* Pt3Zr3Sb4 (I-43d, no. 220): HSE06 hybrid DFT calculated Eg 1.10 eV
* Ga8O18B4 (Cm, no. 8), (10-1) slab: r2SCAN meta-GGA specific surface energy 1.01 J/m^2
* Y15GaGe16O56 (Cm): r2SCAN meta-GGA ΔHf -2.79 eV atom⁻¹
* Zr5Se2S4 (C2/m), (131) surface: r2SCAN meta-GGA work function φ 3.33 eV
* GaBaN (C2/m, no. 12): r2SCAN meta-GGA G 29 GPa, elastic modulus (E) 73 GPa
* Sn7PdAg16Se16S8 (P1, no. 1): HSE06 hybrid DFT calculated Eg 0.42 eV
* Fe2Co3Si (P-3m1): r2SCAN meta-GGA site magnetic moment (max.) 3.11 μB, saturation magnetisation μ_0M_s 1.89 T, absolute spin polarisation at the Fermi level 34 %, energetic preference for ferromagnetism over the lowest-lying alternative ordering 108 meV per magnetic atom
* RuLaSi3 (I4mm, no. 107), (110) slab: r2SCAN meta-GGA work function φ 4.19 eV
* Ca2NiWO6 (P21/c), (010) surface: r2SCAN meta-GGA (remark: with the H2O split) energy change upon H2O adsorption on a metal or metalloid ion -1.70 eV, ΔΔE_ads(CO − H2O) at a metal/metalloid ion site 1.09 eV
* PbPt2Sc (Fm-3m, no. 225): r2SCAN meta-GGA ΔHf -0.71 eV atom⁻¹
* magnesium niobate (MgNb2O6) (P2_1/c, no. 14): HSE06 hybrid DFT calculated Eg^dir 4.30 eV, calculated Eg (with SOC) 4.21 eV, mass per unit volume 4.94 g cm⁻³, energy relative to the most stable decomposition products 26 meV/atom [experiment: MgNb2O6 (Pbcn): optical gap = 4.2 eV (single crystal, 15 K, optical absorption edge); MgNb2O6 (columbite, Pbcn): density = 5.04 g/cm³]
* AlZnMg14 (P-6m2, no. 187): r2SCAN meta-GGA mass per unit volume 2.10 g cm⁻³, energy relative to the most stable decomposition products 29 meV/atom, cohesion energy 1.80 eV atom⁻¹, density of states at the Fermi level 0.36 per eV per atom
* BiPd6Mn (P4/mmm, no. 123): r2SCAN+rVV10 G 49 GPa, elastic modulus (E) 133 GPa
* AlCu3Se4 (I-42m, no. 121): r2SCAN meta-GGA ΔHf -0.48 eV atom⁻¹
* LuSmO3 (Pnma, no. 62): r2SCAN meta-GGA mass per unit volume 8.84 g cm⁻³, energy relative to the most stable decomposition products 31 meV/atom
* SnMg2GeN4 (Pmn2_1, no. 31), (010) slab: r2SCAN+rVV10 specific surface energy 1.52 J/m^2
* PbCdTe2 (R-3m): r2SCAN+rVV10 G 21 GPa, elastic modulus (E) 56 GPa
* Pt4Pd (I4/m, no. 87), (121) slab: r2SCAN meta-GGA work function φ 5.60 eV
* RuNaAs (P4/nmm, no. 129): r2SCAN meta-GGA average volume per atom 19.0 Å³/atom
* Cu2HfGa (Fm-3m): r2SCAN meta-GGA mass per unit volume 10.81 g cm⁻³, energy relative to the most stable decomposition products 69 meV/atom, cohesion energy 4.55 eV atom⁻¹, density of states at the Fermi level 0.27 per eV per atom
* Cr3TiGe2C2 (P3m1, no. 156): r2SCAN meta-GGA ΔHf -0.26 eV atom⁻¹
* zinc-blende Ge0.5Si0.5, (210) slab: band alignment (HSE06, as a correction to r2SCAN+rVV10) HSE06 driving force for photocatalytic H₂ evolution at pH 7 0.25 eV, HSE06 driving force for water oxidation at pH 7 -0.43 eV, minimum HSE06 band-edge margin of the lowest-energy surface for straddling the water redox potentials at neutral pH -0.43 eV
* Cu2LiSi (Fm-3m, no. 225): r2SCAN meta-GGA magnetic moment per atom 0.00 μB per atom
* ordered Hg0.2Cd0.8S (R3m, no. 160), Cu_Hg center: r2SCAN, against HSE06's band edges acceptor level above the VBM 0.92 eV, depth of the deepest CTL from the closest band edge 0.59 eV